Calculated properties

At the BSE on r2SCAN level, Li4(OH)3Cl (space group P21/m) shows an O K-edge linear dichroism of 2.16 Mb and a redshift of the first oxygen K-edge peak from the conduction band onset by the Bethe-Salpeter equation of 2.6 eV.
At the AMSET without the carriers' screening of phonons (r2SCAN's bands fitted to HSE06's, with spin-orbit coupling) level, stannite Cu2ZnSiTe4 shows an AMSET-calculated electron mobility μe at 300 K of 568 cm²/(V s), a peak n-type thermoelectric power factor S²σ at 300 K from AMSET of 15.5 μW/(cm K²), an AMSET thermopower at n = 10¹⁹ cm⁻³ and T = 300 K of -195 uV/K, a maximum n-type thermoelectric figure of merit at 300 K for an assumed κL of 0.36, a μe (AMSET, 300 K, second-best axis) of 592 cm²/(V s) and an intrinsic electron–polar-phonon scattering rate at 300 K of 10.5 per ps.
At the r²SCAN level, orthorhombic Sr3Nb2O7 (space group Cmcm, orthorhombic) shows a bulk elastic modulus of 155 GPa.
According to r²SCAN, tetragonal Sr4CdO5 (space group I4/m, tetragonal) has a formation enthalpy of -2.62 eV atom⁻¹.
According to r²SCAN, tetragonal Tm3Sb (space group P42/n, tetragonal) has a hyperbolic bandwidth of 0.00 eV, a C* value in CIELAB colour space of 8, a perceptual lightness L* of 72, an a* of 2, a yellowness (b*) of 8 and a minimum principal-axis plasma energy ħω_p,min of 1.16 eV.
According to r2SCAN+rVV10, monoclinic HgIn2Se3 (space group C2/m, monoclinic) has a net magnetization of 0.00 μ_B/atom.
At the r²SCAN level, tetragonal Fe4Ni5 (space group I4/mmm, tetragonal) shows a hyperbolic bandwidth of 0.00 eV, a C* value in CIELAB colour space of 2, a perceptual lightness L* of 83, an a* of -1, a yellowness (b*) of -2 and a minimum principal-axis plasma energy ħω_p,min of 6.29 eV.
At the r2SCAN+D4 level, dimorphite (As4S3) shows a cell volume per atom of 26.9 Å³ per atom. Measurements on it find a volume of 26.28 Å³/atom (diffraction).
According to r2SCAN+rVV10, tetragonal Zn4BeS5 (space group I-4, tetragonal) has a formation enthalpy of -1.02 eV atom⁻¹.
At the r²SCAN level, tetragonal Ag2FeSnS4 (space group I-42m, tetragonal) shows a bulk elastic modulus of 61 GPa.
According to AMSET without the carriers' screening of phonons (r2SCAN's bands fitted to HSE06's, with spin-orbit coupling), NaTl3Te2 (space group C2/m) has a POP share of the total hole scattering rate at 600 K (pure crystal) of 90 %, a p-type power factor anisotropy at 600 K (AMSET, best-axis peak over worst-axis value at the same doping) of 2.9, a maximum p-type power factor along the best axis at 600 K from AMSET of 8.2 μW/(cm K²), a σ (p = 10¹⁹ cm⁻³, 600 K, AMSET) of 27 S/cm and a hole mobility at p = 10¹⁹ cm⁻³ and 600 K (AMSET) of 17 cm²/(V s).
According to HSE, monoclinic Na2CdGe2S6 (space group Cc, monoclinic) has a computed band gap of 3.45 eV.
According to the Bethe-Salpeter equation for an X-ray absorption spectrum (on r2SCAN's bands), rhombohedral K2Ca(CO3)2 (space group R-3m, rhombohedral) has a Bethe–Salpeter C 1s photoabsorption cross section at the lowest-energy peak of 8.80 Mb.
According to Kwant, on bands from HSE06 with spin-orbit coupling, cubic PtIn6Ge2O9 (space group Fm-3m, cubic) (remark: or less, for an indirect gap, without phonons) has a tunnel diode peak current density JP of -6 log₁₀ of A/cm².
According to HSE, triclinic Cd3Ru2O9 (space group P-1, triclinic) has a computed Eg (direct) of 1.65 eV and a bandgap calculated with spin–orbit coupling (SOC) of 1.62 eV.
At the vdW-DF-cx level, trigonal SnTe2 (space group P-3m1, trigonal) shows a density ρ of 6.78 g/cm3, an energy above the lowest-energy combination of other phases of 58 meV per atom and an electronic DOS g(EF) of 0.54 per eV per atom.
According to r²SCAN, cubic ScZrTcRu (space group F-43m, cubic) has a formation enthalpy of -0.44 eV atom⁻¹.
According to HSE06+D3, Ga4GeSb2Te (space group I-42m) (temperature: 300) has a lattice thermal conductivity along the most conductive direction at 300 K from the Boltzmann transport equation with HSE06 of 16.44 W/m-K, an average isotopically pure lattice thermal conductivity at 300 K (BTE, HSE06) of 16.26 W/m-K, a τ_4ph⁻¹/τ_tot⁻¹ for heat-carrying phonons at T = 300 K (HSE06, Boltzmann equation) of 11.9 %, a cutoff MFP giving half of the total lattice thermal conductivity at 300 K by the BTE with the HSE06 hybrid functional of 172.0 nm, a lattice thermal conductivity κa at 300 K (Boltzmann transport, HSE06 hybrid functional) of 16.44 W/m-K and a phononic thermal conductivity κph parallel to the crystallographic b axis at 300 K from the BTE at the HSE06 level of 16.44 W/m-K.
At the r2SCAN+rVV10 level, a tetragonal ThRu2Ge2(001) slab (space group I4/mmm, tetragonal) shows a specific surface energy of 1.61 J m-2.
According to r²SCAN, a monoclinic Mg2GeO4(11-1) slab (space group C2/m, monoclinic) has a specific surface energy of 0.73 J m-2.
At the Boltzmann equation in r2SCAN, with S's mass set to 14 level, rhombohedral ZnInPS (space group R3m, rhombohedral) (temperature: 300, mass of: S, mass: 14.0) shows a wave-like tunneling fraction of the lattice thermal conductivity at 300 K from the Boltzmann transport equation in r2SCAN with the mass of one element altered of 1.00 %, a four-phonon contribution to the total scattering rate of heat-carrying phonons at 300 K with one element's mass modified (BTE, r2SCAN) of 15.0 %, a mean free path Λ50 at which the normalized cumulative κ_lat reaches 0.5 (r²SCAN BTE, one element's mass modified, T = 300 K) of 185.6 nm, a lattice thermal conductivity along the a axis at 300 K from the Boltzmann transport equation in r2SCAN with the atomic mass of one element changed of 15.29 W/m-K, a phonon thermal conductivity along the b axis at T = 300 K from r²SCAN Boltzmann transport calculations with the mass of one atomic species modified of 15.29 W/m-K and a lattice thermal conductivity along the c axis at 300 K (BTE, r2SCAN, one element's mass modified) of 17.45 W/m-K.
At the r²SCAN level, monoclinic Cu2HgGeSe2S2 (space group C2, monoclinic) shows a r2SCAN electron-phonon coupling constant λ at a doping of 0.1 holes per atom of 0.29, an ω_log (r2SCAN, 0.1 holes/atom) of 11.3 meV, a r2SCAN superconducting transition temperature from anisotropic theory with 0.1 holes per atom of 0.0 K and a r2SCAN-calculated critical temperature for superconductivity at a hole doping level of 0.1 per atom of 0.0 K.
At the r2SCAN+U with the gap of HSE06, with independent particles level, GdCuW2O8 (space group P-1) shows a film k at 248 nm of 0.16 and a film RI at 248 nm of 2.17.
At the r2SCAN+U level, columbite-type NiV2O6 (remark: the magnetic order is undecided) shows a max. atomic moment of 1.67 Bohr magnetons, a saturation magnetic polarisation Js of 0.26 T and an energy of the lowest non-ferromagnetic order relative to the ferromagnetic state of 0.0 meV per magnetic atom.
At the r2SCAN+rVV10 level, LiI (space group P63mc) shows a bulk elastic modulus of 17 GPa. Experiment gives LiI (rocksalt, Fm-3m) a bulk modulus of 17.1 GPa (293 K).
At the HSE level, cubic Pb3SnTe4 (space group Pm-3m, cubic) shows a computed Eg (direct) of 0.36 eV.
According to PBE0, pyrite-type CdO2 has a cell volume per atom of 12.5 Å³ per atom.
At the PBEsol with the coupling to phonons level, orthorhombic Sc4Se3S (space group Cmmm, orthorhombic) shows an electronic specific heat coefficient γ of 13.84 mJ/(mol K²).
At the HSE level, YScO2(O2) (space group P21/m) shows a cell volume per atom of 11.7 Å³ per atom.
According to derived from AMSET without the carriers' screening of phonons (r2SCAN's bands fitted to HSE06's, with spin-orbit coupling), and from the phonons' Boltzmann equation (r2SCAN+U), tetragonal Al2MoO6 (space group P42/mnm, tetragonal) has an n-type zT_max at 900 K with κ_lat extrapolated from 300 K of 0.0491.
According to r2SCAN+rVV10, tetragonal BiGa2S4 (space group P4/nnc, tetragonal) has a phononic thermal conductivity κph parallel to the crystallographic a axis at 300 K from the BTE at the r2SCAN level of 3.48 W/m-K, a lattice contribution to the thermal conductivity along b at 300 K (Boltzmann transport, r2SCAN meta-GGA) of 3.48 W/m-K, a lattice thermal conductivity κL in the c direction at 300 K from the phonon BTE with the r2SCAN functional of 7.55 W/m-K, a phonon MFP at 50% of cumulative κL at 300 K from the Boltzmann transport equation with r2SCAN of 62.0 nm, a r2SCAN-BTE orientationally averaged lattice thermal conductivity at 300 K in the isotopically pure limit of 4.97 W/m-K and a fractional four-phonon contribution to the inverse lifetime of heat-carrying phonons at 300 K from Boltzmann transport theory at the r2SCAN level of 6.2 %.
According to r²SCAN, orthorhombic Sc4CP2 (space group Pbam, orthorhombic) (remark: the magnetic order is undecided) has a max. atomic moment of 0.16 Bohr magnetons, a saturation magnetic polarisation Js of 0.11 T and a magnitude of the spin polarisation P at the Fermi energy of 3 %.